Task: estimate the MEAM (force field) result for tetragonal CoMn3Ni4 (P4/mmm) (+1.6% uniaxial strain parallel to [110]) (remark: not the ground state).
Answer: lowest optical phonon at the zone centre (negative if imaginary) 65.95 cm⁻¹

Task: estimate the PBEsol+DMFT result for orthorhombic RuNO2F6 (Cmmm) (external pressure of 6 GPa).
Answer: largest lasting moment of a d shell in the paramagnet 2.591 μB and largest instantaneous moment of a d shell 2.824 μB

Q: What does r2SCAN give for Zr3Ti3Al2Si (P-62m)?
A: The volume is 18.7 Å³ per atom.

Task: estimate the LDA result for orthorhombic MgCd2Hg2Se5 (Imm2) (remark: doubtful: it includes the strain energy of another functional's geometry).
Answer: energy of formation -0.52 eV per atom

Q: What does PBEsol give for ilmenite-type MnSnO3 (remark: not the ground state; without LO-TO splitting)?
A: The top optical phonon is 563 cm⁻¹.

Experiment gives Mn2CoSn (F-43m) a saturation moment per atom of 0.745 μB (polycrystal, 5 K, SQUID).
Q: What does r2SCAN give for cubic Mn2CoSn (F-43m)?
A: The net moment is 2.25 μB per atom.

Task: estimate the r2SCAN result for monoclinic TlAsF4 (C2).
Answer: calculated band gap 4.84 eV

Task: estimate the PBEsol result for RbLi2PBr6 (R-3) (remark: doubtful).
Answer: hole mass (harmonic mean over directions) 2.440 m_e